Calculated properties

Task: estimate the OFR2 result for HfIrCoGa (F4̄3m).
Answer: net magnetic moment 0.3 μB/atom

When FeSi2 (Cmce) is measured, the work function is 4.7 eV (film, ultraviolet photoelectron spectroscopy).
Task: estimate the HSE06 hybrid DFT result for a (110) slab of linzhiite (iron disilicide) (slab thickness = 11.4 Å).
Answer: work function 4.9 eV

Task: estimate the rMS-RPBEl result for neutral V_Al in LaIrAl (Pnma) (supercell size: 24 atoms, reference: pure elements) (remark: doubtful: it includes the strain energy of another functional's geometry).
Answer: formation energy 2.3 eV

Q: What does r2SCAN+rVV10 give for MnSn₄Te₅ (I4) (remark: not the ground state)?
A: The net magnetic moment is 0.5 μB/atom.

Task: estimate the HSE06 hybrid DFT result for a (100) slab of ScSeS (P1̄) (slab thickness = 3.7 Å).
Answer: calculated band gap 1.5 eV

Experimentally, undoped LiYF4 (scheelite, I41/a) has a band gap of 10.3 eV (single crystal).
Q: What does r2SCAN+D3(BJ) give for neutral V_Y in YLF (LiYF₄) (I4₁/a) (supercell size: 24 atoms) (remark: doubtful: the cell, or its vacuum, may be too small for this result)?
A: The calculated widest gap near the Fermi level is 6.887 eV and the calculated gap between filled and empty levels is 1.035 eV.

Task: estimate the mBEEF result for Ta4Nb3VC8 (P2/m).
Answer: density of states within about 0.4 eV of the Fermi level 0.366 states/eV per atom

Q: What does MVS give for Li₂ThBr₆ (P3̄1m) (remark: doubtful)?
A: The hole mass (harmonic mean over directions) is 1.398 m_e.

Experiment gives bulk Co3Si (phase not stated) a band gap of 0 eV (metallic, no gap).
Q: What does GGA-PBEsol give for the (010) surface of Co3Si (Cmcm) (11.0 Å film)?
A: The calculated band gap is 0.0 eV.

Task: estimate the r2SCAN meta-GGA result for Ta substituting for Nb (site 1 of 2) in Hf2Nb3C5 (C2/m) (1 in 9).
Answer: density of states within about 0.4 eV of the Fermi level 0.277 states/eV per atom

Q: What does GGA-PBEsol give for FeAu₄Zn₃ (P4/mmm)?
A: The density of states within about 0.4 eV of the Fermi level is 0.455 states/eV per atom, the spin polarisation near the Fermi level is -37.73 % and the largest spin moment on one atom is 2.854 μB.

Task: estimate the GGA-PBEsol result for La₂Sc (R32).
Answer: density of states within about 0.2 eV of the Fermi level 1.600 states/eV per atom

Q: What does HSE06 hybrid DFT give for a (112̄0) slab of Ru₂Ir₂CuAl₃ (R3̄m) (slab thickness = 6.3 Å)?
A: The calculated band gap is 0.0 eV.

Task: estimate the HSE06 hybrid DFT result for the (010) surface of GaAlBAs3 (Cm) (5.6 Å film).
Answer: calculated band gap 0.8 eV

Task: estimate the rVV10 result for a sheet of Hf3SnS8 (P2/m) (2 layers).
Answer: electron affinity 5.9 eV

Q: What does r2SCAN meta-GGA give for NbVO₅ (P1̄)?
A: The calculated band gap is 1.9 eV.

When bulk SrP2 (P21/c) is measured, the smallest direct gap is 1.5 eV (UV-vis spectroscopy).
Task: estimate the HSE06 hybrid DFT result for a (001) slab of SrP₂ (P2₁/c) (slab thickness = 5.9 Å).
Answer: calculated smallest direct gap 0.887 eV

Q: What does PET-OMat-S (machine-learned potential) give for In8Ge2Sb4SeS (Amm2)?
A: The volume is 33 Å³/atom.

Q: What does HSE06 hybrid DFT give for a (110) slab of Ti₄CN₃ (P2/c) (slab thickness = 7.6 Å)?
A: The density of states within about 0.2 eV of the Fermi level is 0.189 states/eV per atom.

Q: What does optB88-vdW give for a (112̄0)-oriented slab of BaSrCuGe (~9 Å thick, indexed on the ordered crystal's axes, outermost Ba replaced by Ca)?
A: The work function is 3.2 eV.

Q: What does r2SCAN+D3(BJ) give for a sheet of Li2RuBr6 (P-31m) (1 layer) (remark: doubtful: the run may have ended in a false, metastable or unconverged electronic or spin state)?
A: The work function is 6.5 eV.

Task: estimate the r2SCAN meta-GGA result for As substituting for Te (3-fold site) in Rb2Cu2HfTe4 (C2/m) (8.33% As).
Answer: density of states within about 0.4 eV of the Fermi level 0.177 states/eV per atom

Task: estimate the optB88-vdW result for Bi_Ta in 3R-tantalum diselenide (R3m) (doped with 25% bismuth).
Answer: density of states within about 0.4 eV of the Fermi level 0.399 states/eV per atom

Q: What does r2SCAN meta-GGA give for Ni_Pt (next to 6 Pt and 6 Rh) in Rh₂Pt₇ (P3̄1m) (1 in every 21 substituted) (remark: doubtful: the cells may be in different spin or electronic states, so their differences needn't come from the stated change)?
A: The substitution energy is -0.4 eV.